{"compound": "rhombohedral SbScSe₂Te", "space_group": "R3m", "method": "PBE+D3(BJ)", "electron effective mass m* [m_0]": 0.54}
{"compound": "orthorhombic W₂IrPt", "space_group": "Pmm2", "method": "LDA", "electronic DOS in a window of about ±0.2 eV centered on the Fermi energy [states/eV per atom]": 0.487, "average v_F [10⁵ m/s]": 5.465}
{"compound": "trigonal GaAlNP", "space_group": "P3m1", "system": "(0001) biaxial strain, ε = -2%", "method": "LDA", "lowest zone-center optical phonon frequency (negative if imaginary) [cm-1]": 117.3}
{"compound": "cubic BaTiO₃", "space_group": "Pm3̄m", "method": "PBE", "lowest zone-center optical phonon frequency (negative if imaginary) [cm-1]": -236.1}
{"compound": "orthorhombic Ag₃Cu₃Sn₂", "space_group": "Amm2", "system": "(001) biaxial strain, ε = +1.6%", "method": "PBEsol", "volume per atom [A^3/atom]": 16}
{"compound": "Si5C4Ge", "space_group": "Imm2", "method": "r2SCAN", "lattice parameter a [Å]": 3.159, "lattice constant b [Å]": 16.44, "lattice constant c [Å]": 4.592, "crystal density [g/cm3]": 3.637, "mean nearest-neighbor separation [Å]": 1.943, "shortest Ge–neighbor distance in the first coordination shell [Å]": 2.271}
{"compound": "rhombohedral Ga₂Al₂AsSb₃", "space_group": "R3m", "method": "r2SCAN", "enthalpy of formation [eV/atom]": -0.3}
{"compound": "monoclinic Zn₂GeSiN₄", "space_group": "Pc", "system": "uniaxial strain ∥ [001]: +2%, transverse dimensions constant", "method": "SevenNet-0 (machine-learned potential)", "elastic strain energy [meV per atom]": 4.080, "uniaxial stress σ (positive in tension) [GPa]": 5.840}
{"compound": "La3TiAl2O9", "space_group": "P4/mmm", "method": "PBE", "remark": "doubtful: it includes the strain energy of another functional's geometry", "enthalpy of formation [eV/atom]": -3.2}
{"compound": "CdHgPb3Se5", "space_group": "Imm2", "method": "PBE", "volume per atom [A^3/atom]": 36}
{"compound": "TiTaAlC", "space_group": "P-3m1", "system": "+3% biaxial strain in the (0001) plane", "method": "PET-OMat-S (machine-learned potential)", "elastic strain energy [meV per atom]": 24.59, "average in-plane stress (tensile positive) [GPa]": 8.766}
{"compound": "tetragonal ZrTaN₂", "space_group": "P4/mmm", "method": "MACE-MPA-0 (machine-learned potential)", "enthalpy of formation [eV/atom]": -1.3}
{"compound": "β-HgS", "space_group": "F4̄3m", "method": "SCAN", "volume per atom [A^3/atom]": 26, "experimental value": "volume 25.05 Å³/atom (diffraction)"}
{"compound": "trigonal AgCuAl₃", "space_group": "P3m1", "method": "PBEsol", "electronic DOS in a window of about ±0.4 eV centered on the Fermi energy [states/eV per atom]": 0.281}
{"compound": "epsilon-Cu₃Sb", "space_group": "Pmmn", "method": "SCAN", "electronic DOS in a window of about ±0.2 eV centered on the Fermi energy [states/eV per atom]": 0.254}
{"compound": "cubic BaSrHfTiO₆", "space_group": "F4̄3m", "system": "(110) plane strained biaxially by +3.6%, remaining dimensions unchanged", "method": "PET-OMat-S (machine-learned potential)", "elastic strain energy [meV per atom]": 32.25, "average in-plane stress (tensile positive) [GPa]": 8.912}
{"compound": "hexagonal TaNbC₂", "space_group": "P6̄m2", "system": "(0001) plane strained biaxially by -2.4%, remaining dimensions unchanged", "method": "PBE", "electronic DOS in a window of about ±0.2 eV centered on the Fermi energy [states/eV per atom]": 0.765, "average v_F [10⁵ m/s]": 3.572, "elastic strain energy [meV per atom]": 29.02, "average in-plane stress (tensile positive) [GPa]": -17.46}
{"compound": "monoclinic FePtGe₂", "space_group": "P2₁", "system": "(001) biaxial strain, ε = +1.2%", "method": "PBE", "volume per atom [A^3/atom]": 15}
{"compound": "cubic VPt₃", "space_group": "Pm3̄m", "method": "SCAN", "enthalpy of formation [eV/atom]": -0.6, "experimental value": "VPt3 (I4/mmm): formation enthalpy -110 kJ/mol (direct synthesis calorimetry at 1473 K)"}
{"compound": "rhombohedral IrCo", "space_group": "R3̄m", "method": "r2SCAN", "electronic DOS in a window of about ±0.4 eV centered on the Fermi energy [states/eV per atom]": 1.130, "max. atomic spin moment m_s [μ_B]": 1.947}
{"compound": "Pb2TiZrO6", "space_group": "P4/mmm", "method": "PBE", "crystal density [g/cm3]": 7.977, "mean nearest-neighbor separation [Å]": 2.173, "lattice parameter a [Å]": 5.743, "lattice constant c [Å]": 4.100, "mean distance between the zirconium site and the 6 closest atoms [Å]": 2.078}
{"compound": "tetragonal GdAu₄Ge₂", "space_group": "P4₂/mmc", "method": "PBE+U", "net magnetization [Bohr magnetons per atom]": 1.0}
{"compound": "orthorhombic Mn₅NiSnGe", "space_group": "Amm2", "method": "r2SCAN", "electronic DOS in a window of about ±0.2 eV centered on the Fermi energy [states/eV per atom]": 0.727, "spin polarisation near the Fermi level [%]": -34.32, "max. atomic spin moment m_s [μ_B]": 3.265}
{"compound": "AgCu2Au", "space_group": "P3m1", "system": "+1.2% biaxial strain in the (10-10) plane", "method": "PBEsol", "remark": "doubtful", "elastic strain energy [meV per atom]": 1.880, "average in-plane stress (tensile positive) [GPa]": 2.442}
{"compound": "cubic Na₃BiSe₄", "space_group": "I4̄3m", "method": "LDA", "volume per atom [A^3/atom]": 24}
{"compound": "tetragonal TiO₂", "space_group": "P4₂/mnm", "system": "using the SnO₂ cell parameters", "method": "PBEsol", "remark": "without LO-TO splitting", "highest Γ-point phonon frequency [cm-1]": 621, "experimental value": "unstrained TiO2 (rutile, P42/mnm): highest zone-centre phonon 826 cm⁻¹ (Raman)"}
{"compound": "trigonal In₂Ga₂PSb₃", "space_group": "P3m1", "method": "PBEsol", "volume per atom [A^3/atom]": 29}
{"compound": "RuCoAl2", "space_group": "P4/mmm", "method": "SevenNet-l3i5 (machine-learned potential)", "bulk modulus [GPa]": 194}
{"compound": "cubic Na", "space_group": "Im3̄m", "method": "PET-OMAD-S (machine-learned potential)", "volume per atom [A^3/atom]": 36, "experimental value": "volume 37.98 Å³/atom (78 K, diffraction)"}
{"compound": "Au4Al5Sn3", "space_group": "P-42m", "method": "r2SCAN+SOC", "electronic DOS in a window of about ±0.4 eV centered on the Fermi energy [states/eV per atom]": 0.283}
{"compound": "rhombohedral LiCuFBr", "space_group": "R3m", "method": "PBE", "remark": "without LO-TO splitting", "highest Γ-point phonon frequency [cm-1]": 310}
{"compound": "tetragonal WSO₆", "space_group": "P4mm", "method": "HSE06", "computed minimum direct band gap [eV]": 2.758}